Calculated properties

## samarium chromite [Pnma], (121) face
r2SCAN+U results
surface formation energy: 1.7 J/m^2

## barium platinate [P63mc]
r²SCAN results
density ρ: 8.07 g cm⁻³
energy above the lowest-energy combination of other phases: 23 meV atom⁻¹
cohesive energy of the solid: 4.96 eV per atom

## LiTi2S4 [C2/m]
r2SCAN+rVV10 results
magnetization M: 0.0 μB/atom

## ScZnGe [P63/mmc]
r²SCAN results
ΔEf: -0.6 eV per atom

## CuMg4O5 [I4/mmm]
r2SCAN, from the optical spectrum results
conduction-electron plasma energy: 2.18 eV

## Al2Ge4O10(O2) [P-1], temperature: 300, grain: 20, mass of: Al, mass: 69.7
Boltzmann equation in r2SCAN+rVV10, with Al's mass set to 69.7 results
κl,avg (300 K, BTE, r2SCAN, mass of one element modified): 14.10 W m⁻¹ K⁻¹
largest principal value of the r2SCAN BTE lattice thermal conductivity tensor at 300 K with the mass of one element artificially altered: 21.83 W m⁻¹ K⁻¹
smallest principal component of the lattice thermal conductivity tensor at 300 K from the Boltzmann transport equation with r²SCAN and a modified mass for one element: 3.71 W m⁻¹ K⁻¹
r2SCAN-BTE phonon thermal conductivity anisotropy factor (highest/lowest direction) at 300 K after changing the atomic mass of one element: 5.88
mean phonon thermal conductivity of the isotopically pure crystal at 300 K from the Boltzmann transport equation in r2SCAN, with the mass of one element altered: 14.33 W m⁻¹ K⁻¹
mean relative phonon linewidth at 300 K (BTE, r2SCAN, one element's mass changed): 1.27 %

## Sc6Fe2Tl [Immm], (100) face
r²SCAN results
surface formation energy: 1.2 J/m^2

## Sc3MgRh4 [Im-3m]
r²SCAN results
mean atomic volume: 16 Å³/atom

## Sc3SnN [Pm-3m]
the Boltzmann equation for a metal (on r2SCAN's electron-phonon coupling, with PBEsol's spin-orbit correction) results
electron MFP at 300 K (r²SCAN, incl. SOC correction if any): 4.7 nm
resistivity due to electron-phonon scattering at 300 K: 31.45 μΩ cm
electrical resistivity of a square nanowire 8 nm wide at 300 K (r2SCAN, with any SOC correction): 52.1 μΩ cm
Drude relaxation time at 300 K (r2SCAN, with any spin-orbit correction): 11.1 fs
resistivity anisotropy ρ_max/ρ_min (r2SCAN, with any spin-orbit correction): 1.00
r2SCAN electron-phonon resistivity at 300 K in the lowest-resistivity direction, including any SOC correction: 31.45 μΩ cm

## HgSnSe [Cmme]
G₀W₀@r2SCAN results
excited-electron lifetime at 2 eV from one-shot GW: 12.6 fs
G0W0 electron inelastic mean free path at 2 eV: 13.0 nm
G0W0 electron inelastic mean free path at 5 eV: 2.2 nm
quasihole lifetime at 2 eV from one-shot GW: 18.2 fs
hot-hole inelastic mean free path λh at 2 eV from one-shot GW: 12.0 nm

## CuMg30MnO32 [P4/mmm]
r2SCAN+U results
B0: 167 GPa

## Sr2NbO4 [I4/mmm], (102) face
PBEsol results
work function: 2.8 eV

## zinc oxide [F-43m], temperature: 300
Boltzmann equation in PET-MAD, on a structure that the potential relaxed and DFT didn't results
fractional contribution of the wave-like channel to κph at T = 300 K from the BTE using a machine-learning potential (MLP): 1.51 %
τ_4ph⁻¹/τ_tot⁻¹ for heat-carrying phonons at T = 300 K (machine-learned potential, Boltzmann equation): 14.9 %
phonon mean free path at 50% cumulative lattice thermal conductivity at 300 K (BTE, machine-learning potential): 144.1 nm
lattice contribution to the a-axis thermal conductivity at 300 K (MLFF + BTE): 65.69 W m⁻¹ K⁻¹
κL along b at 300 K (BTE, MLIP): 65.69 W m⁻¹ K⁻¹
κL,c(300 K) from MLIP + phonon BTE: 65.69 W m⁻¹ K⁻¹
experiment: ZnO (P63mc): thermal conductivity 42 W/(m K) (in the basal plane, 295 K, time-domain thermoreflectance), thermal conductivity 54 W/(m K) (single crystal, along c, 300 K)

## Ba2YCu2CoO7 [Ima2], wavelength: 633, thickness: 10
r²SCAN results
lowest of the three principal plasma energies: 0.11 eV
second-largest principal plasma energy ħω_p as a fraction of the largest: 0.98
R(633 nm): 17 %
−ε1/ε2 at 633 nm: 0.00
CIE L*: 46
red–green coordinate a*: 4

## Ba2GeAs2 [P21/c]
strained cells' stresses (r2SCAN+rVV10) results
P-wave modulus M as provided to AMSET: 72 GPa

## matlockite-type BaClF [P4/nmm]
r²SCAN results
maximum directional lattice thermal conductivity at 300 K from the Boltzmann transport equation with r2SCAN: 3.34 W m⁻¹ K⁻¹